First-principles data

* Mg3CuAl3Si2 (space group P-62m, no. 189): PBEsol bulk modulus K 80 GPa
* B2 RuSi, +2.25% shear strain between [110] and [001]: PBEsol computed energy gap 0.0 eV [experiment: unstrained RuSi (P213): band gap 0.31 eV (activated resistivity)]
* TiNiSi4 (space group P4/mmm), -1.6% biaxial strain in the (100) plane: r²SCAN e-ph coupling constant 0.238, mean free path l_e of conduction electrons at 300 K 11.03 nm
* La2Pb2SO3Cl2 (space group Pm, no. 6): SevenNet-0+D3(BJ) (machine-learned potential) (remark: doubtful: the cell and its end members may not have kept one structure) mixing enthalpy with respect to P21/m LaPbO2Cl and P21/m LaPbS2Cl 73.52 meV atom⁻¹
* ZrSeS4 (space group P2/m, no. 10): optB88-vdW wavenumber of the lowest-lying optical phonon at the Brillouin zone centre (negative if imaginary) -34.20 1/cm
* AgMn2InTe4 (space group I-42m, no. 121), -1.5% biaxial strain in the (001) plane: MACE-MPA-0+D3(BJ) (machine-learned potential) wavenumber of the lowest-lying optical phonon at the Brillouin zone centre (negative if imaginary) 35.49 1/cm
* Mg2ScCu3 (space group P4/mmm, no. 123): r²SCAN formation energy from the elements -0.1 eV per atom
* HfCoNiSi3 (space group R3m, no. 160), at 2 GPa: r²SCAN wavenumber of the lowest-lying optical phonon at the Brillouin zone centre (negative if imaginary) 116.0 1/cm